Computed values

mBEEF predicts that Mn₄Fe₂AlPb (space group No. 139) has a DOS within ~0.4 eV of E_F of 0.720 states/eV per atom, a near-E_F spin polarization of -40.41 % and a highest spin moment of any atom of 3.573 μB.
r2SCAN+D3(BJ)-ATM predicts that Cu₂InAlTe₄ (space group No. 121) has a computed smallest direct gap of 0.678 eV.
BEEF-vdW predicts that Pd₆Ag₂B (space group No. 225) has an average volume per atom of 16 A^3/atom.
PBEsol gives ordered In₀.₅Al₀.₅P (space group No. 160) ((11-20) in-plane biaxial strain of +2%) an average volume per atom of 23 A^3/atom.
PBEsol predicts that MgLaCu₂Ge₂ (space group No. 164) (constrained to the MgLaPd₂Ge₂ lattice) has a basal-plane ρ_e-ph at 300 K of 28.03 micro-ohm cm, a ρ_c (phonon-limited, 300 K) of 24.13 micro-ohm cm, a λ_ep of 0.410 and a mean free path of electrons at 300 K of 6.697 nm.
MACE-MPA-0+D3(BJ) (machine-learned potential) gives Li₁₀N₃Br (space group No. 187) ((0001) in-plane biaxial strain of +1%) an average volume per atom of 13 A^3/atom.
r²SCAN predicts that BaMgPt₂In (space group No. 119) (constrained to the BaMgPt₂Al lattice) has a basal-plane ρ_e-ph at 300 K of 15.16 micro-ohm cm, a ρ_c (phonon-limited, 300 K) of 16.58 micro-ohm cm, a λ_ep of 0.327 and a mean free path of electrons at 300 K of 9.929 nm.
r2SCAN+D3(BJ) gives AgAlSe₂ (space group No. 156) (remark: without LO-TO splitting) a highest optical phonon frequency at Γ of 369 1/cm.
PBEsol gives In₂Ga₂PSbAsN (space group No. 6) a v_L (polycrystal) of 4.322 km s⁻¹, a polycrystalline transverse sound velocity of 2.231 km s⁻¹ and a Debye temperature from elastic constants of 263.7 K.
HSE12 gives ordered In₀.₂₅Al₀.₇₅N (space group No. 38) a computed smallest direct gap of 3.564 eV.
PET-OMat-S (machine-learned potential) gives SnGe (space group P-6m2) a lowest zone-centre optic mode frequency (negative when imaginary) of 32.35 1/cm.
HSE12 gives Bi₂AsSe (space group No. 12) a DOS within ~0.4 eV of E_F of 0.390 states/eV per atom.
MS-B86bl gives MgCd₂O₃ (space group No. 156) an average volume per atom of 15 A^3/atom.
PBEsol gives Au₄Al (space group No. 12) an average volume per atom of 17 A^3/atom. In the lab, Au4Al (P213) shows a volume of 16.59 Å³/atom (diffraction).
PBEsol gives ordered Cd₀.₂Zn₀.₈Se (space group No. 160) a lowest zone-centre optic mode frequency (negative when imaginary) of 30.68 1/cm, an average κ_L at 300 K of 6.182 W/m·K, a 300 K lattice thermal conductivity (LTC) transverse to the c axis of 7.006 W/m·K and a direction-averaged lattice contribution to the thermal conductivity at 300 K with every element isotopically pure of 6.354 W/m·K.
r²SCAN gives BaSrSc₄In₂Ga₂ (space group No. 38) a computed band gap of 0.0 eV.
HSE12s+SOC gives Zr₃SSe₃Te₂ (space group No. 156) a computed band gap of 0.0 eV.
AM05 gives YAg (space group No. 63) a heat of formation of -0.3 eV per atom. Measurements on YAg (Pm-3m) find a formation enthalpy of -53.6 kJ/mol, or -0.278 eV/atom.
PET-OMAD-S (machine-learned potential) predicts that Mg2Y3Sn (space group P-3m1) has a heat of formation of -0.4 eV per atom.
r²SCAN gives CsRbLi2Hg2S4 (space group Cmm2) a lowest zone-centre optic mode frequency (negative when imaginary) of 32.70 1/cm, an ε_∞ (isotropic average) of 4.061 and an orientationally averaged refractive index in the long-wavelength limit of 2.015.
TM gives Y₃AlN (space group No. 221) ((111) in-plane biaxial strain of +1.6%) an average volume per atom of 22 A^3/atom.
r2SCAN+SOC gives BaCaSnBi (space group No. 47) a DOS within ~0.4 eV of E_F of 0.482 states/eV per atom.
PBEsol gives CsKPbF₆ (space group No. 156) ((0001) in-plane biaxial strain of -3%) a computed smallest direct gap of 3.687 eV.
LDA predicts that trigonal Se (space group P3121) (-2% biaxial strain in the (10-10) plane) has a computed band gap of 0.9 eV. When unstrained Se (P3121) is measured, the band gap is 1.86 eV.
r²SCAN gives B2 SrO an average volume per atom of 15 A^3/atom. When SrO (Fm-3m) is measured, the volume is 14.99 Å³/atom (diffraction).
optB88-vdW predicts that VIr₃ (space group No. 194) has a heat of formation of -0.5 eV per atom.
MS2 gives CdYZn₄ (space group No. 191) an average volume per atom of 18 A^3/atom.
r2SCAN+D3(BJ) predicts that H₅NBr₂ (space group No. 44) (pressure: 6 GPa) has a lowest zone-centre optic mode frequency (negative when imaginary) of 101.8 1/cm.
PET-OMAD-S (machine-learned potential) gives SrMg₂InGe (space group No. 107) an elastic stiffness constant C44 of 32.93 GPa, a ν_VRH of 0.232, a v_L (polycrystal) of 4.234 km s⁻¹, a polycrystalline transverse sound velocity of 2.501 km s⁻¹ and a Debye temperature from elastic constants of 282.4 K.
r²SCAN predicts that Fr2PI5 (space group I4mm) has a heat of formation of -1.1 eV per atom.
r²SCAN predicts that Nb₆C₂ON₃ (space group No. 8) ((001)-plane biaxial strain: +2.4%, cell clamped out of plane) has a DOS within ~0.4 eV of E_F of 0.153 states/eV per atom, an energy difference ΔE with respect to the unstrained lattice of 26.68 meV/atom and a half-trace of the in-plane stress tensor (compression negative) of 14.41 GPa.
HSE06 gives Mg₃VO₄ (space group No. 13) ((100)-plane biaxial strain: -3.6%, cell clamped out of plane) a mean distance to the closest neighbouring atom of 2.036 Å, a smallest first-neighbour distance of magnesium of 2.016 Å and a longest Mg bond length in the first coordination shell of 2.077 Å.